Computed values

At the r²SCAN level, a freestanding sheet of Sn$_3$HfSe$_6$S$_2$ (biaxial in-plane strain ε = +0.75%) (remark: doubtful) shows a hole eff. mass (directional harmonic avg.) of 0.486 mₑ.

At the GW (G₀W₀@PBEsol) level, ZrSSe [P3m1] shows a calculated minimum direct band gap of 2.000 eV.

At the MACE-MPA-0 (machine-learned potential) level, YRbTe$_2$ [P6$_3$/mmc] shows a volume per atom of 38.2 Å³ per atom.

At the GGA-PBE level, CrMnBa$_2$O$_6$ [P4/mmm] shows an electronic density of states near the Fermi level (within about 0.2 eV) of 0.457 states/eV per atom, a degree of spin polarisation around E$_F$ of 99.74 % and a highest spin moment of any atom of 2.729 μB.

According to GGA-PBEsol, Ti$_2$Y$_2$O$_3$S$_3$ [P$\bar{4}$m2] (pressure: 7.5 GPa) has a total magnetic moment per atom of 0.07 μ_B/atom.

At the r²SCAN level, brookite TiO2 [Pbca] shows a volume per atom of 10.8 Å³ per atom. Experiment gives it a volume of 10.72 Å³/atom (diffraction).

According to GW (G₀W₀@PBE), cubic TiCaO$_3$ has a calculated minimum direct band gap of 3.877 eV. Experiment gives TiCaO3 (orthorhombic perovskite, Pnma) a smallest direct gap of 3.5 eV (Gamma-Gamma, approximate).

According to r²SCAN, L10 FeNi [P4/mmm] has an electronic density of states near the Fermi level (within about 0.2 eV) of 0.610 states/eV per atom, a Fermi-surface average of v$_F$ of 5.046 10⁵ m/s, a degree of spin polarisation around E$_F$ of -53.27 %, a G$_H$ of 82.83 GPa, a VRH-averaged elastic modulus E of 217.9 GPa and an elastic constant C$_{11}$ of 355.4 GPa.